DFT results

According to r²SCAN, tetragonal Sr2NiMoO6 (+3% axial strain in the [100] direction) has a volume of 12 Å³/atom. Experiment gives unstrained Sr2NiMoO6 (I4/m) a volume of 12.16 Å³/atom (diffraction). According to PET-OMat-S+D3(BJ) (machine-learned potential), MgGeSb2 [Pna21] (under biaxial strain of -0.5% in the (001) plane) has a volume of 31 Å³/atom. At the GGA-PBE level, HfZr2TiO8 [Cmmm] shows a volume of 12 Å³/atom. At the r2SCAN+rVV10 level, NbTe2 [R3m] shows a volume of 27 Å³/atom. Measurements on NbTe2 (C2/m) find a volume of 26.20 Å³/atom (diffraction). At the PET-OMAD-S+D3(BJ) (machine-learned potential) level, AlB3N4 [Pmm2] shows a volume of 10 Å³/atom. According to PET-OMAD-S+D3(BJ) (machine-learned potential), Ba2LaNbO6 [C2/m] (under biaxial strain of -1% in the (100) plane) has a volume of 16 Å³/atom. As measured, unstrained Ba2LaNbO6 (C2/m) has a volume of 15.61 Å³/atom (300 K, diffraction). At the GGA-PBE level, open-framework Si (Si24) shows a volume of 22 Å³/atom. Experiment gives Si (Fd-3m) a volume of 20.02 Å³/atom (diffraction). At the LDA level, GeSiN2 [R3m] (under biaxial strain of +1% in the (0001) plane) shows a volume of 13 Å³/atom. At the LDA level, Co3Sn3Si [Cm] shows a volume of 16 Å³/atom. At the GGA-PBE level, HfV2Au4Si4 [Immm] shows a volume of 17 Å³/atom. According to SevenNet-0 (machine-learned potential), Zr3Sn [Fm-3m] (+3% axial strain in the [111] direction) has a volume of 22 Å³/atom. Experiment gives unstrained Zr3Sn (Pm-3n) a volume of 22.31 Å³/atom (diffraction). According to MACE-MPA-0 (machine-learned potential), InGaZnO4 [R3m] has a volume of 12 Å³/atom. At the MACE-MPA-0 (machine-learned potential) level, Ge2SnTiO6 [R3m] shows a volume of 13 Å³/atom. At the rev-vdW-DF2 level, Zn5Cd3O8 [Cm] (at 1 GPa) shows a volume of 14 Å³/atom. At the r²SCAN level, SrLuCuS3 [Cmcm] shows a volume of 21 Å³/atom. When it is measured, the volume is 21.15 Å³/atom (298 K, diffraction). According to SevenNet-l3i5 (machine-learned potential), PdNiGe2 [P21/m] (+1.5% biaxial strain in the (001) plane) has a volume of 15 Å³/atom.